DFT-PBE run on NbO9Sr3Zr2 [P-3m1] finished: length of lattice vector a = 5.849 Å, cell length c = 7.159 Å, mass density = 5.341 g/cm³, average distance from each atom to its closest neighbor = 2.220 Å, d_max from Sr to its first coordination shell = 2.934 Å
CHGNet 0.3.0 (machine-learned potential) run on BeMg [P-6m2], at 8 GPa finished: volume = 13.7 A^3/atom
DFT (r2SCAN) run on ordered Ge0.75Sn0.25 [R3m] finished: volume = 25.9 A^3/atom
DFT (r2SCAN) run on fluorite-type CoSi2 [Fm-3m] finished: length of lattice vector a = 5.313 Å, mass density = 5.096 g/cm³, average distance from each atom to its closest neighbor = 2.301 Å, shortest Co–neighbor distance in the first coordination shell = 2.301 Å, d_max from Co to its first coordination shell = 2.301 Å [expt.: a = 5.376 Å (fluorite type), density = 5 g/cm³ (cubic)]
HSE06@PBE run on Cd8SSeTe6 [Pmm2], +0.5% biaxial strain in the (100) plane finished: theoretical minimum vertical band gap = 1.097 eV
DFT (LDA) run on SnO (tin(II) oxide) [Pmn21], -1% biaxial strain in the (010) plane finished: volume = 17.4 A^3/atom [expt.: unstrained SnO (P4/nmm): volume = 17.46 Å³/atom (diffraction)]
DFT-PBEsol run on Al3As3Ga2Sb2 [Cm] finished: volume = 25.1 A^3/atom
GFN1-xTB (tight binding) run on InAs (indium monoarsenide), at 3 GPa finished: volume = 26.8 A^3/atom [expt.: InAs (F-43m) at ambient pressure: volume = 27.79 Å³/atom (diffraction)]
MACE-MPA-0 (machine-learned potential) run on InGaS2, sheet, -1.5% uniaxial strain in its plane, at right angles to a shortest lattice vector finished: strain-induced change in total energy = 1.185 meV per atom, in-plane uniaxial stress (+ tensile, − compressive) = -0.799 N/m
hybrid DFT (HSE06) run on cubic perovskite caesium lead bromide, +2% biaxial strain in the (111) plane finished: theoretical electronic band gap = 2.29 eV
MACE-MPA-0 (machine-learned potential) run on ordered Zn0.75Hg0.25Te [P63mc] finished: frequency of the lowest Γ-point optical mode (negative values denote imaginary frequencies) = 27.53 cm-1
DFT-PBE run on Bi2FeO6Ru [P4/mmm] finished: DOS near E_F (about ±0.2 eV) = 0.410 states/eV per atom, spin polarization near the Fermi level = -48.53 %, maximum local spin moment = 3.479 Bohr magnetons
DFT (r2SCAN) run on Rh5Ti3 [Pbam], +3.38% shear strain between [100] and [001] finished: average distance from each atom to its closest neighbor = 2.547 Å, shortest Rh–neighbor distance in the first coordination shell = 2.518 Å, d_max from Rh to its first coordination shell = 2.991 Å
DFT-PBE run on B2 MgAg [Pm-3m] finished: DOS near E_F (about ±0.2 eV) = 0.287 states/eV per atom, Fermi velocity averaged over the Fermi surface = 12.64 10⁵ m/s
rev-vdW-DF2 run on h-boron nitride [P63/mmc], -2.4% uniaxial strain along [1-100] finished: m_e* = 0.52 m₀
PET-OMAD-S+D3(BJ) (machine-learned potential) run on AlBr2Cl2Li [Cm] finished: K_0 = 23 GPa
PBE+U run on Au4MnO12V3 [Cm] finished: volume = 14.0 A^3/atom
r2SCAN+rVV10 run on Ge4SSeTe2 [Pm] (remark: doubtful) finished: m_e* = 0.23 m₀
DFT-PBE run on 18R-zinc(II) sulfide, started as R3m (form 1) finished: volume = 20.2 A^3/atom [expt.: ZnS (10-layer polytype, P63mc): volume = 19.76 Å³/atom (diffraction)]
MACE-MPA-0 (machine-learned potential) run on O6PbSnTi2 [P4/mmm] (remark: without LO-TO splitting) finished: top zone-centre optical mode = 645 cm-1
DFT-PBEsol run on IrRhCo2 [R-3m] finished: DOS near E_F (about ±0.2 eV) = 1.440 states/eV per atom, Fermi velocity averaged over the Fermi surface = 3.534 10⁵ m/s, spin polarization near the Fermi level = -11.71 %, maximum local spin moment = 1.511 Bohr magnetons
DFT (LDA) run on Al2As3In [P3m1] finished: volume = 20.4 A^3/atom
WC run on NaLuTi2O6 [Amm2] finished: volume = 11.4 A^3/atom
rigid-ion Morse (force field) run on tetragonal germanium oxide finished: volume = 9.4 A^3/atom [expt.: volume = 9.21 Å³/atom (diffraction)]